{"compound": "cubic Laves phase Zn2Zr", "method": "PBE", "m_spin(Zr) [μ_B]": 0.54}
{"compound": "AuBe5-type Ni5Zr", "method": "B3LYP", "m_spin(Zr) [μ_B]": 0.22, "m_spin(Ni) [μ_B]": 0.88}
{"compound": "CoZr2", "space_group": "#140", "method": "BLYP", "m_spin(Zr) [μ_B]": 0.00, "m_spin(Co) [μ_B]": 0.00}
{"compound": "C15 ZrFe2", "space_group": "Fd-3m", "method": "vdW-DF-cx", "m_spin(Zr) [μ_B]": 0.34, "m_spin(Fe) [μ_B]": 1.79, "measured": "ordered moment -0.32 μB (single crystal, for Zr, 4.2 K, polarized and unpolarized neutron diffraction), ordered moment 1.56 μB (MgCu2 type, for Fe)"}
{"compound": "ZrAu2", "space_group": "I4/mmm", "method": "r²SCAN+D4", "m_spin(Zr) [μ_B]": 0.21}
{"compound": "B2 CoZr", "method": "vdW-DF3-opt2", "m_spin(Zr) [μ_B]": 0.00, "m_spin(Co) [μ_B]": 0.52}
{"compound": "Cl3Zr", "space_group": "#193", "method": "revTPSS", "remark": "it relaxed far from the starting structure", "m_spin(Zr) [μ_B]": 0.00}
{"compound": "Zr3Al", "space_group": "Pm-3m", "method": "rev-vdW-DF2", "m_spin(Zr) [μ_B]": 0.00}
{"compound": "cubic Laves phase Co2Zr", "method": "B3LYP", "m_spin(Zr) [μ_B]": 0.46, "m_spin(Co) [μ_B]": 1.91}